Computed values

MnPd (P4/mmm), at 12 GPa by DFT-r2SCAN (remark: not the ground state; doubtful: it relaxed to a cell whose proportions differ from the given one's by over 8%) -> volume 14.0 Å³/atom; vs expt.: MnPd (P4/mmm) at ambient pressure: volume 14.84 Å³/atom (diffraction)
Ag5Al4 (P63/mcm) by PET-MAD-S 1.6 (machine-learned potential) -> energy relative to the P-1 structure 64.45 meV/atom
Zr3NbAl2C2 (P3m1) by DFT-PBEsol -> formation energy -0.68 eV/atom
C2Si7Sn (Cm) by PET-OMat-S (machine-learned potential) -> volume 17.2 Å³/atom
Al10MoNb2Pt2W (Fmm2), external pressure of 2.5 GPa by DFT-r2SCAN -> lattice constant a 7.378 Å, lattice constant b 7.523 Å, lattice constant c 17.34 Å, density 7.766 g/cm³, mean distance to the nearest neighbour 2.642 Å, shortest distance from W to its first shell of neighbours 2.648 Å
Cr2Mo3 (P4/mmm), uniaxial [001] strain of +1.2% by OFR2 -> density of states within about 0.2 eV of the Fermi level 0.613 states/eV per atom, energy relative to the unstrained cell 2.295 meV/atom, uniaxial stress, positive in tension 4.514 GPa
CdF3Na (R3c), under uniaxial strain of +2% in the [11-20] direction, other dimensions fixed by DFT-HSE06 -> onset of strong absorption (10 per μm) 6.876 eV, reflectance at 589 nm 2.470 %, refractive index at 589 nm 1.373, extinction coefficient at 589 nm 0.000, refractive index at 193 nm 1.585, extinction coefficient at 193 nm 0.042
Ca3Ga2O6 (I4/mmm), uniaxial [100] strain of +1% by GW (G0W0 from PBE) -> computed band gap 3.09 eV